Calculated properties

When Mg₄W₃O₁₄ (C2/c, no. 15) is calculated with r2SCAN+U, the maximum on-site magnetic moment is 0.81 μB, the magnetic polarization J is 0.00 T and the min(E_non-FM) − EFM is -1 meV per magnetic atom.
We ran r2SCAN on CoIr (Pmma, no. 51) and found that its maximum on-site magnetic moment is 2.00 μB, its magnetic polarization J is 0.00 T, its magnitude of the spin polarization at the Fermi level is 0.00 % and its min(E_non-FM) − EFM is -21 meV per magnetic atom.
When Ag₂MnSiSe₄ (Pmn2₁, no. 31) is calculated with r2SCAN+rVV10, the maximum on-site magnetic moment is 4.26 μB, the magnetic polarization J is 0.00 T and the min(E_non-FM) − EFM is -6 meV per magnetic atom.
We ran r2SCAN on MnCoNiGe (F4̄3m, no. 216) and found that its maximum on-site magnetic moment is 3.64 μB, its magnetic polarization J is 1.44 T, its magnitude of the spin polarization at the Fermi level is 36 % and its min(E_non-FM) − EFM is 106 meV per magnetic atom. As measured, MnCoNiGe (alloy, Fm-3m) has a saturation moment per atom of 1.025 μB (5 K, magnetisation isotherm to 50 kOe).
When wolframite-type MnMoO₄ (P2/c, no. 13) is calculated with r2SCAN+U, the maximum on-site magnetic moment is 4.11 μB, the magnetic polarization J is 0.00 T and the min(E_non-FM) − EFM is -6 meV per magnetic atom.
When PrCoSi (P4/nmm) is calculated with r2SCAN (remark: 4f moments left out), the maximum on-site magnetic moment is 0.87 μB, the magnetic polarization J is 0.00 T, the magnitude of the spin polarization at the Fermi level is 0.00 % and the min(E_non-FM) − EFM is -11 meV per magnetic atom.
We ran r2SCAN+U on Mg₄Mo₃O₁₂ (Pnma, no. 62) and found that its maximum on-site magnetic moment is 0.46 μB, its magnetic polarization J is 0.00 T and its min(E_non-FM) − EFM is -2 meV per magnetic atom.
When Hg₁₁Te₁₂ (Pmm2, no. 25) is calculated with r2SCAN+rVV10, the maximum on-site magnetic moment is 0.25 μB, the magnetic polarization J is 0.00 T, the magnitude of the spin polarization at the Fermi level is 0.00 % and the min(E_non-FM) − EFM is -8 meV per magnetic atom.
We ran r2SCAN on Y₂Zr₂N₃ (R3̄m, no. 166) and found that its maximum on-site magnetic moment is 0.09 μB, its magnetic polarization J is 0.00 T, its magnitude of the spin polarization at the Fermi level is 0.00 % and its min(E_non-FM) − EFM is -11 meV per magnetic atom.
We ran r2SCAN on Ni₃₀OsSi₉ (Cm, no. 8) and found that its maximum on-site magnetic moment is 0.89 μB, its magnetic polarization J is 0.19 T and its magnitude of the spin polarization at the Fermi level is 55 %.
When AlNbMoO₆ (Cmmm, no. 65) is calculated with r2SCAN+rVV10, the maximum on-site magnetic moment is 0.44 μB, the magnetic polarization J is 0.00 T and the min(E_non-FM) − EFM is -8 meV per magnetic atom.
When GdAgMg₁₄Se₁₆ (Fmm2, no. 42) is calculated with r2SCAN (remark: the magnetic order is undecided), the maximum on-site magnetic moment is 0.90 μB and the magnetic polarization J is 0.02 T.
We ran r2SCAN on Ca₉Ru₂O₉ (I4/mmm, no. 139) (remark: the magnetic order is undecided) and found that its maximum on-site magnetic moment is 0.77 μB, its magnetic polarization J is 0.08 T, its magnitude of the spin polarization at the Fermi level is 15 % and its min(E_non-FM) − EFM is 0.0 meV per magnetic atom.
When CdScTeS (I4/mmm) is calculated with r2SCAN, the maximum on-site magnetic moment is 0.44 μB, the magnetic polarization J is 0.00 T, the magnitude of the spin polarization at the Fermi level is 0.00 % and the min(E_non-FM) − EFM is -7 meV per magnetic atom.
We ran r2SCAN on Sm₅NiBi₂ (I4/mcm, no. 140) (remark: 4f moments left out; the magnetic order is undecided) and found that its maximum on-site magnetic moment is 0.25 μB, its magnetic polarization J is 0.06 T and its magnitude of the spin polarization at the Fermi level is 14 %.
We ran r2SCAN on VFePt₂ (P4/mmm, no. 123) and found that its maximum on-site magnetic moment is 3.12 μB, its magnetic polarization J is 0.20 T and its magnitude of the spin polarization at the Fermi level is 57 %.